| compound | symmetry | case | theory | remark | result | experiment |
|---|---|---|---|---|---|---|
| TaMo2Pt2Al4 | C222 | at 4 GPa | r2SCAN | - | lattice constant a 4.709 Å; lattice constant b 8.392 Å; lattice constant c 6.922 Å; density 10.57 g/cm³; mean distance to the nearest neighbour 2.620 Å; mean distance from the Ta site to its 10 nearest neighbours 2.763 Å | - |
| rhombohedral BiVCl6 | R-3 | -2% strain applied along the [0001] axis | r2SCAN | - | lattice constant a 6.379 Å; lattice constant c 16.98 Å; density 3.934 g/cm³; mean distance to the nearest neighbour 2.429 Å; shortest distance from Bi to its first shell of neighbours 2.735 Å; longest distance from Bi to its first shell of neighbours 2.735 Å | - |
| tetragonal FeTi2Ga2 | P4/mbm | - | PBEsol | - | lattice constant a 6.353 Å; lattice constant c 3.609 Å; density 6.634 g/cm³; mean distance to the nearest neighbour 2.478 Å; shortest distance from Ga to its first shell of neighbours 2.455 Å; longest distance from Ga to its first shell of neighbours 2.662 Å | - |
| tetragonal ordered W0.5Mo0.5Ge0.5Si1.5 | P4mm | biaxially strained by +2.25% in the (001) plane | r2SCAN | - | lattice constant a 3.309 Å; lattice constant c 7.855 Å; density 8.433 g/cm³; mean distance to the nearest neighbour 2.575 Å; shortest distance from Ge to its first shell of neighbours 2.594 Å; longest distance from Ge to its first shell of neighbours 2.732 Å | - |
| orthorhombic Nb4Au | Fmmm | - | r2SCAN | - | lattice constant a 3.441 Å; lattice constant b 4.404 Å; lattice constant c 23.44 Å; density 10.63 g/cm³; mean distance to the nearest neighbour 2.794 Å | - |
| NiFe | Pm-3m | - | PBEsol | - | lattice constant a 2.808 Å; density 8.591 g/cm³; mean distance to the nearest neighbour 2.432 Å | NiFe (tetrataenite, P4/mmm): density = 8.275 g/cm³ (calculated from cell) |
| LaTaO4 | I41/a | - | r2SCAN | - | lattice constant a 5.410 Å; lattice constant c 11.59 Å; density 7.516 g/cm³; mean distance to the nearest neighbour 1.981 Å; shortest distance from La to its first shell of neighbours 2.505 Å; longest distance from La to its first shell of neighbours 2.508 Å | - |
| C12H6N2O2S2 | P21/c | at 4 GPa | r2SCAN+D3(BJ) | - | lattice constant a 7.563 Å; lattice constant b 4.485 Å; lattice constant c 15.16 Å; density 1.980 g/cm³; mean distance to the nearest neighbour 1.222 Å; shortest distance from H to its first shell of neighbours 1.029 Å | C12H6N2O2S2 (P21/c): a = 8.236 Å (single crystal, 171 K, single-crystal X-ray diffraction, on the paper's own axes) |
| trigonal In6TeSe2S3 | P3m1 | -2% strain applied along the [11-20] axis | HSE06+D3 | - | lattice constant a 3.997 Å; lattice constant c 25.66 Å; density 5.076 g/cm³; mean distance to the nearest neighbour 2.603 Å; shortest distance from In to its first shell of neighbours 2.535 Å; longest distance from In to its first shell of neighbours 2.797 Å | - |
| monoclinic Ca2Zr3O8 | C2/m | - | r2SCAN | - | lattice constant a 11.33 Å; lattice constant b 6.522 Å; lattice constant c 5.428 Å; density 4.282 g/cm³; mean distance to the nearest neighbour 2.121 Å; β of the conventional cell 111.2 ° | - |
| trigonal BaCa2MgSnSiO8 | P3 | - | r2SCAN | - | lattice constant a 5.560 Å; lattice constant c 7.046 Å; density 4.546 g/cm³; mean distance to the nearest neighbour 1.936 Å | - |
| C10H10Br4N2Pt | C2/m | - | HSE06+D3 | - | lattice constant a 10.55 Å; lattice constant b 12.25 Å; lattice constant c 6.855 Å; density 3.227 g/cm³; mean distance to the nearest neighbour 1.347 Å; β of the conventional cell 128.5 ° | - |
| Ti3Co2NiSi3 | Cm | +1.5% biaxial strain in the (001) plane | r2SCAN | - | lattice constant a 13.35 Å; lattice constant b 3.869 Å; lattice constant c 5.643 Å; density 5.148 g/cm³; mean distance to the nearest neighbour 2.374 Å; shortest distance from Co to its first shell of neighbours 2.337 Å | - |
| hexagonal YbPdAs | P-62m | - | r2SCAN | doubtful: two programs disagree under PBEsol | lattice constant a 6.834 Å; lattice constant c 4.191 Å; shortest distance from Pd to its first shell of neighbours 2.654 Å | a = 6.963, c = 3.917 Å (hexagonal ZrNiAl-type, 4 K, powder neutron diffraction) |
| tetragonal ordered SrHf0.5Ti0.5Se3 | P4mm | at 1 GPa | r2SCAN | - | lattice constant a 5.080 Å; lattice constant c 10.22 Å; density 5.509 g/cm³; mean distance to the nearest neighbour 2.666 Å; shortest distance from Hf to its first shell of neighbours 2.489 Å; longest distance from Hf to its first shell of neighbours 2.738 Å | - |
| L12 CrPt3 | Pm-3m | - | PBEsol | - | lattice constant a 3.860 Å; density 18.40 g/cm³; mean distance to the nearest neighbour 2.729 Å; shortest distance from Pt to its first shell of neighbours 2.729 Å; longest distance from Pt to its first shell of neighbours 2.729 Å | a = 3.874 Å (quoted Cr-Cr distance along the cube edge) |
| ordered Hf0.25Zr0.25Ti0.5Se2 | - | 2D slab, in-plane uniaxial ε = -0.5%, ⊥ shortest lattice translation | HSE06 | - | lattice constant a 7.340 Å; lattice constant b 12.64 Å; mean distance to the nearest neighbour 2.581 Å; height between the outermost atoms 3.113 Å; shortest distance from Ti to its first shell of neighbours 2.563 Å; longest distance from Ti to its first shell of neighbours 2.574 Å | - |
| orthorhombic Mn4Pt2CuAg | C222 | - | r2SCAN | - | lattice constant a 5.385 Å; lattice constant b 8.045 Å; lattice constant c 5.392 Å; density 11.11 g/cm³; mean distance to the nearest neighbour 2.662 Å | - |
| LiNbO3-type TiMnO3 | - | at 5 GPa | r2SCAN | - | lattice constant a 5.139 Å; lattice constant c 13.64 Å; density 4.816 g/cm³; mean distance to the nearest neighbour 1.909 Å; shortest distance from O to its first shell of neighbours 1.869 Å; longest distance from O to its first shell of neighbours 2.231 Å | TiMnO3 (II, R3c) at ambient pressure: a = 5.205, c = 13.699 Å (298 K); TiMnO3 (LiNbO3 structure (TiMnO3-II), R3c) at ambient pressure: density = 4.68 g/cm³ |
| C8H24In2N2 | P21/c | - | HSE06+D3 | doubtful: two programs disagree under rVV10 | lattice constant a 7.372 Å; lattice constant b 12.99 Å; lattice constant c 7.256 Å | - |
| FeIr2Rh | I-4m2 | - | PBEsol | - | lattice constant a 3.758 Å; lattice constant c 7.515 Å; density 16.99 g/cm³; mean distance to the nearest neighbour 2.657 Å | - |
| tetragonal CoCuAs | P4/nmm | - | r2SCAN | - | lattice constant a 3.749 Å; lattice constant c 5.600 Å; density 8.328 g/cm³; mean distance to the nearest neighbour 2.370 Å | - |
| Ti3Mo2C2N3 | R3m | at 5 GPa | r2SCAN | - | lattice constant a 3.001 Å; lattice constant c 37.48 Å; density 6.845 g/cm³; mean distance to the nearest neighbour 2.120 Å; mean distance from the Ti site to its 6 nearest neighbours 2.117 Å | - |
| tetragonal Sr2CrTaO6 | P4/mbm | ISPIN = 1 | r2SCAN | - | lattice constant a 5.473 Å; lattice constant c 8.056 Å; density 6.940 g/cm³; mean distance to the nearest neighbour 2.091 Å | - |
| orthorhombic ordered Ba0.25Sr0.75Se0.25Te0.75 | Amm2 | biaxially strained by -2% in the (010) plane | HSE06 | - | lattice constant a 4.620 Å; lattice constant b 13.49 Å; lattice constant c 9.257 Å; density 4.963 g/cm³; mean distance to the nearest neighbour 3.237 Å; shortest distance from Ba to its first shell of neighbours 3.253 Å | - |
| monoclinic Rb2K2AuBr2Cl | P2/m | biaxially strained by +3.6% in the (001) plane | HSE06 | - | lattice constant a 8.634 Å; lattice constant b 4.954 Å; lattice constant c 8.125 Å; density 3.283 g/cm³; mean distance to the nearest neighbour 3.408 Å; shortest distance from K to its first shell of neighbours 3.391 Å | - |
| orthorhombic Cl | Pbca | at 6 GPa | HSE06+D3 | - | lattice constant a 6.589 Å; lattice constant b 6.450 Å; lattice constant c 8.111 Å; density 2.733 g/cm³; mean distance to the nearest neighbour 1.962 Å; shortest distance from Cl to its first shell of neighbours 1.962 Å | Cl2 (solid, Cmce) at ambient pressure: density = 2.038 g/cm³ (solid at melting point) |
| orthorhombic Cd2GeSe4 | Aem2 | - | r2SCAN | - | lattice constant a 8.127 Å; lattice constant b 7.993 Å; lattice constant c 11.77 Å; density 5.327 g/cm³; mean distance to the nearest neighbour 2.467 Å; shortest distance from Cd to another atom 2.572 Å | - |
| pyrochlore Lu2V2O7 | - | - | r2SCAN | - | lattice constant a 9.919 Å; density 7.674 g/cm³; mean distance to the nearest neighbour 1.991 Å; shortest distance from O to its first shell of neighbours 1.932 Å; longest distance from O to its first shell of neighbours 2.148 Å | a = 9.923 Å (cubic) |
| Mo4Te7Se | Cm | -1.2% biaxial strain in the (100) plane | r2SCAN+rVV10 | - | lattice constant a 29.04 Å; lattice constant b 3.473 Å; lattice constant c 6.014 Å; density 7.587 g/cm³; mean distance to the nearest neighbour 2.669 Å; shortest distance from Te to its first shell of neighbours 2.709 Å | - |
| orthorhombic Ga2AlAs3 | Cmc21 | -1.5% strain applied along the [100] axis | HSE06 | - | lattice constant a 3.945 Å; lattice constant b 20.88 Å; lattice constant c 6.601 Å; density 4.778 g/cm³; mean distance to the nearest neighbour 2.443 Å; shortest distance from As to its first shell of neighbours 2.440 Å | - |
| GdVO4 | I41/amd | - | PBEsol | - | lattice constant a 7.190 Å; lattice constant c 6.300 Å; density 5.551 g/cm³; mean distance to the nearest neighbour 1.814 Å; shortest distance from Gd to its first shell of neighbours 2.328 Å; longest distance from Gd to its first shell of neighbours 2.444 Å | a = 7.21, c = 6.346 Å (298 K, powder XRD), density = 5.47 g/cm³ (single crystal) |